Simulation summary

Within r2SCAN+rVV10, RhK₃H₄F₁₀ (space group P1) is found to have a volume of 13.2 Å³/atom.

antiperovskite Ca3PbO (space group Pm-3m) was studied in HSE06, where its volume equals 22.8 Å³/atom. Experimentally, it has a volume of 22.77 Å³/atom (diffraction).

Within r2SCAN, TiSiS (space group P4/nmm) is found to have a volume of 14.9 Å³/atom.

Within PBE, Fe3Rh2Ga (space group P-3m1) is found to have a volume of 13.1 Å³/atom.

Tl3TaS4 (space group I-43m) was studied in HSE06, where its volume equals 29.7 Å³/atom. When it is measured, the volume is 28.20 Å³/atom (diffraction).

BiBaO₂I (space group Cmcm) was studied in r2SCAN+rVV10, where its volume equals 24.8 Å³/atom. In the lab, it shows a volume of 24.69 Å³/atom (diffraction).

AlHo₂Ge₂ (space group Immm) was studied in r2SCAN, where its volume equals 20.9 Å³/atom.

Hf₃Cl₁₀ (space group P1̄) was studied in PBEsol, where its volume equals 32.4 Å³/atom.